DFT (r2SCAN) gives CaPtBN in P4/nmm a bulk modulus of 151 GPa.
MEAM (force field) predicts that B20 AlPt (uniaxial [111] strain of +1.2%) (remark: without LO-TO splitting) has a top optical phonon of 437 cm⁻¹.
hybrid DFT (HSE06) predicts that BaSrLa2Se6 in Cm has a theoretical band gap of 3.15 eV.
Experiment gives YNbO4 (monoclinic fergusonite, C2/c) a band gap of 4.55 eV (powder, UV-vis diffuse reflectance). hybrid DFT (HSE06) gives tetragonal yttrium niobate a theoretical band gap of 5.46 eV.
SevenNet-l3i5 (machine-learned potential) predicts that Ni₈B₃C in No. 89 has an elastic constant C44 of 52.06 GPa, a Poisson's ratio (Hill average) of 0.367, a longitudinal speed of sound in a polycrystal of 6.582 km/s, a transverse speed of sound in a polycrystal of 3.017 km/s and an elastic Debye temperature of 492.2 K.
rSCAN gives InCsCl₂ in No. 15 (remark: doubtful: it includes the strain energy of another functional's geometry) an energy of formation of -1.57 eV per atom.
hybrid DFT (HSE06) gives Sc2AgGa in P4/mmm (remark: doubtful: it includes the strain energy of another functional's geometry) an energy of formation of -0.50 eV per atom.
DFT-PBEsol predicts that VTaZnO₆ in No. 1 (remark: without LO-TO splitting) has a top optical phonon of 973 cm⁻¹.
DFT-PBEsol predicts that Na₂RbF₃ in No. 71 has a volume of 16.1 Å³ per atom.
MACE-MPA-0 (machine-learned potential) gives η-Ti3N2 in R-3m an elastic constant C44 of 30.97 GPa, a Poisson's ratio (Hill average) of 0.333, a longitudinal speed of sound in a polycrystal of 7.692 km/s, a transverse speed of sound in a polycrystal of 3.846 km/s and an elastic Debye temperature of 573.4 K.
DFT (r2SCAN) predicts that Zn₂CdTe₃ in No. 156 (external pressure of 1.5 GPa) (remark: without LO-TO splitting) has a top optical phonon of 193 cm⁻¹.
DFT (r2SCAN) predicts that In₃CdRh₂ in No. 69 (remark: doubtful: the reference from which the result counts may be unsound) has an energy of mixing from RhIn2 and RhCd2 in the I4/mcm structure of -48.26 meV/atom.
PET-OMAD-S (machine-learned potential) gives TaNi3 in Fmmm a bulk modulus of 225 GPa.
DFT (r2SCAN) gives SrMg2Sn2 in I4/mmm a resistivity times mean free path, ρλ (along c) of 40.22 10⁻¹⁶ Ω m².
r²SCAN+D3(BJ)-ATM+SOC gives LuIn2Ga2N5 in Imm2 a theoretical band gap of 0.85 eV.
DFT (r2SCAN) predicts that Pd₃Zn₂Sr in No. 191 (remark: doubtful: the cell and its end members may not have kept one structure) has an energy of mixing from SrZn5 and SrPd5 in the P6/mmm structure of -354.2 meV/atom.